Computed values

1. (001)-oriented rock-salt indium(III) nitride surface, 11.6 Å thin film: LDA theoretical band gap 0.00 eV [measured: bulk InN (P63mc): band gap = 0.7 eV (300 K, direct)]
2. RuPdGeSi [P21], (100) surface, 14.4 Å film: r2SCAN avg. NN distance r$_{NN}$ 2.469 Å, separation of the film's two opposite outermost atomic planes 13.13 Å, shortest nearest-neighbor distance 2.358 Å
3. umangite (Cu$_{3}$Se$_{2}$): vdW-DF2 (remark: doubtful: it includes the strain energy of another functional's geometry) E$_{form}$ 0.08 eV/atom [measured: formation enthalpy = -94.6 kJ/mol, or -0.1961 eV/atom (powder, 298.15 K, EMF)]
4. SnSiGe$_{2}$ [R3m], substitutional Ga impurity at the Sn site, 1/7 substitution: rev-vdW-DF2 substitution energy -0.26 eV
5. (111)-oriented alpha′-Ag$_{3}$In surface [Pm$\bar{3}$m], 9.6 Å thin film: PBEsol+SOC electron work function 4.55 eV
6. Sb$_{3}$GaSe$_{4}$Te$_{2}$, free-standing 2D crystal: r²SCAN+D3(BJ) (remark: doubtful) CBM depth below vacuum 4.55 eV
7. 2H-SnS2 [P-3m1]: HSE06@PBE theoretical band gap 2.06 eV [measured: band gap = 2.22 eV (CdI2 type, single crystal, 300 K, indirect, allowed transitions, optical absorption)]
8. (110)-oriented B1 zinc(II) oxide surface, 6.1 Å thin film: PBE+D3 E$_{vac}$ − E$_{VBM}$ 5.31 eV [measured: ZnO (P63mc): ionisation energy = 8 eV (approximate)]